{"compound": "rhombohedral Cd7S3SeTe3", "space_group": "R3m, #160", "method": "DFT (r2SCAN)", "formation energy per atom [eV/atom]": -0.53}
{"compound": "hexagonal HgCdTe2", "space_group": "P6_3mc, #186", "method": "DFT-PBEsol", "volume per atom [Å³ per atom]": 34.4}
{"compound": "antifluorite Be2C", "method": "hybrid DFT (HSE06)", "formation energy per atom [eV/atom]": -0.32, "lab value": "formation enthalpy = -117 kJ/mol (at 298 K, by solution calorimetry)"}
{"compound": "monoclinic Mn3FeNi4", "space_group": "P2/m, #10", "method": "PBEsol+DMFT", "calculated energy gap [eV]": 0.00}
{"compound": "tetragonal Ta5MoSi2", "space_group": "P-4m2, #115", "method": "DFT-PBEsol", "crystal density [g cm⁻³]": 13.71, "average distance from each atom to its closest neighbor [angstrom]": 2.592, "cell parameter a [angstrom]": 5.050, "unit-cell edge length c [angstrom]": 5.017, "average Ta-site bond length (14 nearest neighbors) [angstrom]": 2.928}
{"compound": "trigonal Mn2Fe3Al4", "space_group": "P-3m1, #164", "system": "at 4 gigapascals", "method": "hybrid DFT (HSE06)", "remark": "doubtful", "net magnetization [μ_B/atom]": 1.16}
{"compound": "Na2PdCl6", "space_group": "R-3", "method": "r2SCAN+D3(BJ)", "formation energy per atom [eV/atom]": -1.30}
{"compound": "cubic Ta2MoOs", "space_group": "Fm-3m, #225", "method": "DFT (r2SCAN)", "density of states within about 0.2 eV of the Fermi energy [states/eV per atom]": 0.230, "⟨vF⟩ [10⁵ m/s]": 5.278, "Voigt–Reuss–Hill shear modulus [GPa]": 143.5, "aggregate Young's modulus Y (VRH) [GPa]": 367.8, "stiffness matrix element C11 [GPa]": 530.7, "stiffness matrix element C12 [GPa]": 154.9}
{"compound": "orthorhombic Al3P2Sb", "space_group": "Immm, #71", "method": "DFT (r2SCAN)", "volume per atom [Å³ per atom]": 18.5}
{"compound": "monoclinic RbK2Ag3C6", "space_group": "C2/m, #12", "method": "GW (G0W0@HSE06)", "calculated energy gap [eV]": 4.64}
{"compound": "HfZr2TiO8", "space_group": "I4/mmm", "method": "DFT (r2SCAN)", "volume per atom [Å³ per atom]": 10.5}
{"compound": "zinc-blende BP", "space_group": "F-43m, #216", "method": "DFT (r2SCAN)", "formation energy per atom [eV/atom]": -0.49, "lab value": "formation enthalpy = -115.5 kJ/mol (298 K, fluorine combustion calorimetry)"}
{"compound": "orthorhombic Zr3AlSe", "space_group": "Cmcm, #63", "system": "at the lattice parameters of Zr3AlS", "method": "DFT (r2SCAN)", "calculated energy gap [eV]": 0.00}
{"compound": "trigonal BaRhO6I", "space_group": "P312, #149", "method": "r2SCAN+rVV10", "directionally averaged hole effective mass (harmonic mean) [m_e]": 4.074}
{"compound": "orthorhombic Ga4Al3Sb2As5", "space_group": "Imm2, #44", "method": "DFT (LDA)", "calculated energy gap [eV]": 0.34}
{"compound": "α-Ta", "method": "MS-B86bl", "volume per atom [Å³ per atom]": 17.8, "lab value": "volume = 18.06 Å³/atom (diffraction)"}
{"compound": "monoclinic AgAlSe2O8", "space_group": "C2/m, #12", "method": "hybrid DFT (HSE06)", "remark": "doubtful", "directionally averaged hole effective mass (harmonic mean) [m_e]": 3.986}
{"compound": "trigonal YbAg2P2", "space_group": "P-3m1, #164", "method": "DFT (r2SCAN)", "density of states within about 0.2 eV of the Fermi energy [states/eV per atom]": 0.906, "Voigt–Reuss–Hill shear modulus [GPa]": 34.95, "aggregate Young's modulus Y (VRH) [GPa]": 91.97, "stiffness matrix element C11 [GPa]": 131.3, "stiffness matrix element C12 [GPa]": 58.30, "stiffness matrix element C13 [GPa]": 63.35}
{"compound": "monoclinic SnNbPt2Se8", "space_group": "P2/m, #10", "method": "hybrid DFT (HSE06)", "density of states within about 0.4 eV of the Fermi energy [states/eV per atom]": 0.212}
{"compound": "orthorhombic Sc4CSeS2", "space_group": "Cmme, #67", "method": "DFT (LDA)", "calculated energy gap [eV]": 0.00}
{"compound": "trigonal Hf5TaSiC3", "space_group": "P3m1, #156", "method": "DFT-PBEsol", "volume per atom [Å³ per atom]": 15.6}
{"compound": "orthorhombic CdMgSSe", "space_group": "Pmm2, #25", "method": "DFT-PBEsol", "calculated Eg (direct) [eV]": 1.405}
{"compound": "orthorhombic LiCN", "space_group": "Pnma, #62", "method": "DFT-PBEsol", "remark": "doubtful", "directionally averaged hole effective mass (harmonic mean) [m_e]": 6.197}
{"compound": "tetragonal KCu4S3", "space_group": "P4/mmm, #123", "system": "biaxial ε∥ = -1%, (001) plane", "method": "hybrid DFT (HSE06)", "volume per atom [Å³ per atom]": 17.5}
{"compound": "tetragonal Ti2Co4AgIr", "space_group": "P4/mmm, #123", "method": "r2SCAN+rVV10", "density of states within about 0.2 eV of the Fermi energy [states/eV per atom]": 0.894}
{"compound": "MgLaNi4", "space_group": "F-43m", "method": "DFT (r2SCAN)", "volume per atom [Å³ per atom]": 14.7}
{"compound": "monoclinic SnGeSi4N8", "space_group": "Pm, #6", "system": "under uniaxial strain of +1% in the [100] direction", "method": "DFT (r2SCAN)", "remark": "doubtful", "directionally averaged hole effective mass (harmonic mean) [m_e]": 1.363}
{"compound": "orthorhombic CsPbI3", "space_group": "Cmcm, #63", "method": "B3LYP", "E_onset (α = 10 μm⁻¹) [eV]": 3.708, "reflectivity at 589 nm [%]": 14.25, "589 nm refractive index": 2.213, "extinction coefficient k at 589 nm": 0.000, "193 nm refractive index": 1.105, "extinction coefficient k at 193 nm": 1.079, "lab value": "CsPbI3 (phase not stated): refractive index = 2.46 (at 435 nm)"}
{"compound": "rock-salt GaN", "space_group": "Fm-3m", "system": "+1.5% biaxial strain in the (110) plane", "method": "r2SCAN+rVV10", "E_strain [meV per atom]": 7.397, "average in-plane stress (σxx + σyy)/2 (tensile > 0) [GPa]": 8.281}
{"compound": "tetragonal PtNi2CuGa4", "space_group": "P4mm, #99", "method": "DFT (r2SCAN)", "calculated energy gap [eV]": 0.00}
{"compound": "body-centered cubic Sr", "system": "biaxial ε∥ = -0.75%, (111) plane", "method": "PET-OMAD-S (machine-learned potential)", "E_strain [meV per atom]": 0.546, "average in-plane stress (σxx + σyy)/2 (tensile > 0) [GPa]": -0.234}
{"compound": "orthorhombic BiTaS4", "space_group": "Pnna, #52", "method": "HSEsol", "calculated energy gap [eV]": 0.53}